Formula & Symmetry & System & measured & Theory & V/N [Å³/atom] \\
\hline
B2 AuZn & - & at 4 GPa & AuZn (Pm-3m) at ambient pressure: volume 15.48 Å³/atom (diffraction) & r²SCAN & 15.3 \\
silver indium telluride AgInTe$_{2}$ & R3m, No. 160 & biaxially strained by +1.6% in the (11$\bar{2}$0) plane & unstrained AgInTe2 (I-42d): volume 33.02 Å³/atom (diffraction) & PBE & 35.9 \\
α-Fe & - & biaxially strained by -3% in the (001) plane & unstrained Fe (Im-3m): volume 11.78 Å³/atom (298 K, diffraction) & PBE & 11.0 \\
ordered Zr$_{0.5}$Ti$_{0.5}$O$_{2}$ & I$\bar{4}$m2, No. 119 & -2.4% [110] uniaxial strain & - & PBEsol & 12.7 \\